Simulation summary

DFT (PBE) gives Zn₄S₂SeTe [P1, triclinic] (P1 atomic arrangement with 50% mixed pairs) a formation enthalpy of -0.7 eV atom⁻¹.
DFT (PBE) gives 2H-WSe₂ [P6₃/mmc, hexagonal] (biaxial ε_∥ = +1.5%, (0001) plane) an electron effective mass m* of 0.53 m_0.
HSE06@PBE gives a sheet of Sb2Se2Te (+1.6% biaxial strain in its plane) (remark: doubtful) a valence band maximum below the vacuum level of 5.7 eV.
DFT (PBEsol) gives CdBe₃S₂Te₂ [Cmm2, orthorhombic] a computed direct gap E_g,dir of 1.151 eV.
DFT (PBEsol) gives B20 NiSi (remark: doubtful: it includes the strain energy of another functional's geometry) a total-energy difference E − E_Pnma of 86.87 meV per atom.
DFT (PBE) gives HfNbCN [P4/mmm, tetragonal] a density of 10.71 g/cc, an average nearest-neighbor distance ⟨d_NN⟩ of 2.250 Å, a lattice parameter a of 3.182 Å, a unit-cell edge length c of 4.553 Å and an average Hf-site bond length (6 nearest neighbors) of 2.259 Å.
r2SCAN meta-GGA gives Li₄GeCO₆ [C2, monoclinic] (P = 16 GPa) a computed direct gap E_g,dir of 5.508 eV.
PBE+D3(BJ) gives TaAsF [P3m1, trigonal] (remark: doubtful) a unit-cell edge length c of 6.642 Å.
rigid-ion Morse (force field) predicts that SiO₂ [C222₁, orthorhombic] has a V/N of 15 A^3/atom. Experimentally, it has a volume of 15.08 Å³/atom (diffraction).
DFT (PBE) predicts that InPS₄ [I4̄, tetragonal] (uniaxial strain ∥ [100]: +1%) has an electron effective mass m* of 0.43 m_0.
DFT (PBEsol) gives a 2D slab of VSnSe₄ (vanadium tin selenide) (uniaxial ε = +2% along the shortest lattice translation) (remark: doubtful) a spin polarization near E_F of 49.10 % and a largest single-site spin moment (m_max) of 0.804 μB.
DFT (PBEsol) predicts that ordered Cd₀.₅Zn₀.₅Te [P3m1, trigonal] has a wavenumber of the lowest-lying optical phonon at the Brillouin zone centre (negative if imaginary) of 30.76 cm⁻¹.
DFT (PBE) predicts that InSbPAs [Pmm2] (+0.75% biaxial strain in the (010) plane) has a strain energy per atom of 0.637 meV per atom and a mean in-plane stress (negative in compression) of 0.415 GPa.
DFT (PBEsol) gives ordered W₀.₂₅Mo₀.₇₅ [P2/m, monoclinic] (biaxial ε_∥ = -3%, (001) plane) a V/N of 15 A^3/atom.
DFT (PBE) gives CdZn₂SeTe₂ [P3m1, trigonal] a Voigt–Reuss–Hill shear modulus of 18.09 GPa, a VRH-averaged elastic modulus E of 47.50 GPa, a C11 of 67.57 GPa, a C12 of 29.02 GPa and a C13 of 26.76 GPa.
PW91 gives a sheet of Ba3SnO4 (remark: doubtful) an E_vac − E_CBM of 2.5 eV.